First-principles data

## Rb2BeF4 in Pnma
HSE results
theoretical E_gap: 9.34 eV

## K2PdCl4 in I4/mmm
r²SCAN+rVV10 results
theoretical E_gap: 1.85 eV
expt.: K2PdCl4 (P4/mmm): optical gap 1.83 eV (single crystal, 8 K, optical absorption)

## Zn3(BO3)2 in C2
r²SCAN+U results
enthalpy of formation: -2.12 eV per atom

## BaZnOTe in Cmcm
HSEsol results
theoretical minimum direct energy gap: 2.47 eV
crystal density: 6.33 g cm⁻³
ΔE vs. competing phases: 89 meV/atom

## Tl3CoCl5 in P2221
r²SCAN+U+rVV10 results
net magnetization: 0.00 μ_B/atom

## CrAsSe in P213
GGA-PBE results
crystal density: 5.95 g cm⁻³
ΔE vs. competing phases: 52 meV/atom
cohesive energy: 3.52 eV per atom

## Tl4HgTe3 in Ibam
r²SCAN+rVV10 results
shear modulus: 11 GPa
modulus of elasticity in tension: 28 GPa

## SrAg2SnSe4 in I222
HSEsol results
enthalpy of formation: -0.80 eV per atom

## K2TiS3 in C2/m
GGA-PBE results
net magnetization: 0.00 μ_B/atom

## RbAgBr4 in P21/c
r²SCAN+rVV10 results
net magnetization: 0.00 μ_B/atom

## marcasite-type FeP2
GGA-PBE results
bulk modulus K: 181 GPa

## ThB2O5 in P21/m
r²SCAN results
enthalpy of formation: -3.00 eV per atom

## CsK2LiSe4 in I4/mcm
r²SCAN results
theoretical E_gap: 1.66 eV

## InTiCl3 in C2/c
r²SCAN+U+rVV10 results
net magnetization: 0.00 μ_B/atom

## Ca3Mn2N2F4 in Immm
HSE results
largest atom-resolved magnetic moment: 3.80 Bohr magnetons
net magnetization: 0.00 T
energy gain of the FM state over the most stable alternative spin configuration: -449 meV per magnetic atom

## MnCr2Se3S in Cm
r²SCAN results
largest atom-resolved magnetic moment: 4.20 Bohr magnetons
net magnetization: 0.00 T
energy gain of the FM state over the most stable alternative spin configuration: -20 meV per magnetic atom

## PbMg6O8 in Cmmm
r²SCAN results
theoretical E_gap: 2.54 eV

## Mn3Fe8AlS16 in P2/m
r²SCAN results
net magnetization: 0.48 μ_B/atom

## PbSb(BF4)F6 in P1
r²SCAN+rVV10 results
cell volume per atom: 13.8 Å3/atom

## Ba(ClO4)Cl in Pmn21
r²SCAN results
cell volume per atom: 17.4 Å3/atom

## CuInSnS4 thiospinel in Imma
r²SCAN results
crystal density: 4.85 g cm⁻³
ΔE vs. competing phases: -17 meV/atom
cohesive energy: 3.63 eV per atom
expt.: CuInSnS4 (cubic, Fd-3m): density 4.906 g/cm³ (calculated from X-ray cell)

## Tl3VO4 in R3m
HSE results
theoretical minimum direct energy gap: 3.84 eV

## ordered BaHf0.5Zr0.5Te3 in Pmc21
r²SCAN+rVV10 results
net magnetization: 0.00 μ_B/atom

## RbVP2S7 in C2
r²SCAN results
net magnetization: 0.00 μ_B/atom

## NaYOsH6 in F-43m
r²SCAN results
theoretical E_gap: 3.22 eV

## Cs2O2 in Immm
G0W0 with the Bethe-Salpeter equation (from r²SCAN) results
theoretical G0W0+BSE optical gap: 3.11 eV
lowest G₀W₀-BSE excitation energy at Q = 0: 3.16 eV
theoretical electron–hole binding energy counted in the optical gap E_opt: 0.82 eV

## Eu2Pd4Pt2B in Imm2
r²SCAN results
bulk modulus K: 138 GPa

## Rb2TaBr4F2 in C2/m
HSE results
theoretical E_gap: 2.55 eV

## Sc(SO4)Br in C2/c, gap: HSE06, wavelength: 589, thickness: 500
r²SCAN+rVV10 with independent particles and HSE06's gap, at long wavelengths results
static refractive index in the independent-particle approximation: 1.78
long-wavelength birefringence in the independent-particle approximation: 0.163

## Zr2Cu7 in C2/m
r²SCAN results
net magnetization: 0.00 μ_B/atom

## PtSi2As2 in Cc
r²SCAN+rVV10 results
crystal density: 7.12 g cm⁻³
ΔE vs. competing phases: 13 meV/atom
cohesive energy: 4.75 eV per atom
D(EF): 0.01 per eV per atom

## ZnBe2Mn2S5 in P3m1
r²SCAN+rVV10 results
largest atom-resolved magnetic moment: 4.00 Bohr magnetons
net magnetization: 0.00 T
energy gain of the FM state over the most stable alternative spin configuration: -243 meV per magnetic atom